First-principles data

| Compound | Space group | Method | Calculated smallest direct band-gap energy Eg,dir [eV] | Mass density [g/cm³] | Energy above the lowest-energy combination of other phases [meV atom⁻¹] | experimental value |
|---|---|---|---|---|---|---|
| SiP (silicon phosphide) | Cmc21 | HSE06 | 2.43 | 2.11 | -66 | band gap = 1.71 eV, density = 2.4 g/cm³ (powder) |